{"formula": "trigonal elemental selenium", "xc": "DFT (r2SCAN)", "atomic volume [Å³/atom]": 29.1, "experimental value": "volume 27.10 Å³/atom (diffraction)"}
{"formula": "SnSiO4", "sg": "Cmmm", "xc": "DFT (LDA)", "atomic volume [Å³/atom]": 9.9}
{"formula": "LiTaRu2", "sg": "Fm-3m", "xc": "DFT (r2SCAN)", "atomic volume [Å³/atom]": 14.1}
{"formula": "Bi1 Sb1 Te3", "sg": "R3m", "xc": "DFT (LDA)", "atomic volume [Å³/atom]": 32.2}
{"formula": "ordered Ba₀.₂₅Sr₀.₇₅NiF₄", "sg": "Cm", "xc": "PBE+U", "atomic volume [Å³/atom]": 14.3}
{"formula": "titanium monosilicide (TiSi)", "sg": "Cmmm", "case": "(010) plane strained biaxially by +1.5%", "xc": "PET-OMat-S (machine-learned potential)", "atomic volume [Å³/atom]": 14.6}
{"formula": "WSiC2", "sg": "P3m1", "xc": "TPSS", "atomic volume [Å³/atom]": 11.7}
{"formula": "Cs2MnS2", "sg": "Ibam", "xc": "revPBE", "atomic volume [Å³/atom]": 35.5, "experimental value": "volume 33.54 Å³/atom (diffraction)"}